Calculated properties

- LaCuSrSe3 (No. 11): r2SCAN+D3(BJ) cell volume per atom 27 Å3/atom
- SnAg2Pd3 (No. 10): r2SCAN meta-GGA cell volume per atom 17 Å3/atom
- SnIn3Sr2 (No. 8): HSE06 hybrid DFT cell volume per atom 30 Å3/atom
- CdCN2 (cadmium carbodiimide) (No. 166), uniaxially strained by +0.75% along [11-20]: DFT (PBEsol) cell volume per atom 13 Å3/atom [lab value: unstrained CdCN2 (R-3m): volume 13.10 Å³/atom (diffraction)]